Calculated properties

## trigonal AlCaSiH in No. 156
revPBE+D3(BJ) results
remark: doubtful: the gap is so narrow that the bands may be inverted
direction-averaged hole mass m_h (harmonic mean): 0.255 m_e

## cubic BaSnO3 in Pm-3m, at 5 GPa
GW (G0W0 from PBE) results
computed minimum direct energy gap: 3.138 eV
expt.: BaSnO3 (cubic perovskite, Pm-3m) at ambient pressure: smallest direct gap = 3.57 eV (single crystal, 300 K, STEM-EELS)